{"formula": "vacancy-ordered double perovskite Cl6PtRb2", "xc": "PET-MAD-S 1.6 (machine-learned potential)", "volume [Å³/atom]": 27.8, "experiment": "volume = 26.82 Å³/atom (diffraction)"}
{"formula": "AlInP2", "sg": "P3m1, #156", "xc": "RPBE", "volume [Å³/atom]": 24.0}
{"formula": "C4NbTa2V", "sg": "P4/mmm, #123", "xc": "MACE-MPA-0 (machine-learned potential)", "volume [Å³/atom]": 10.8}
{"formula": "InP", "xc": "RPBE", "volume [Å³/atom]": 27.1, "experiment": "volume = 25.27 Å³/atom (diffraction)"}